Computed values

Ni3Zn2Si (P63/mmc) | a learned potential, on a structure that the potential relaxed and DFT didn't | MLIP-relaxed volume (no DFT relaxation): 12.00 Å³/atom | MLIP formation energy (MLIP-relaxed structure, no DFT relaxation): -0.338 eV per atom | ML-potential decomposition energy (negative if stable, structure relaxed by the potential and not by DFT): 59 meV/atom
intermetallic Na₅Cd₁₂In₁₂ (I4̄3m) | r2SCAN, from the optical spectrum | conduction-electron plasma energy: 3.51 eV
KBaHgSbO₆ (F4̄3m) | r2SCAN+rVV10 | plasma frequency along the a axis: 2.57 eV | ħω_p,b: 2.57 eV | ωp,c: 2.57 eV | plasma frequency maximized over polarization directions: 2.57 eV
CuMnTe₂ (copper manganese telluride) (I4̄2d) | DFT-r2SCAN | net spin moment: 1.0 μB/atom
SiPOF₅ (Cm) | HSE06+D3 | calculated bandgap energy: 7.4 eV
FeO (iron oxide) (C2/c) | Boltzmann equation in the hybrid HSE06 (remark: without scattering by spins) | lattice thermal conductivity anisotropy ratio κ_max/κ_min at room temperature (BTE, HSE06): 1.54 | lattice thermal conductivity along the least conductive direction at room temperature (BTE, HSE06): 6.09 W/(m K) | average lattice thermal conductivity at room temperature from the Boltzmann transport equation (HSE06): 8.15 W/(m K); vs lab value: FeO (Fm-3m): thermal conductivity = 2.3 W/(m K) (polycrystal, 298 K, laser flash)
Be₁₂SiB₆ (Cm) | DFT-r2SCAN | formation energy: 0.0 eV per atom
ZnMn2N3 (Immm) | DFT-r2SCAN | formation energy: -0.3 eV per atom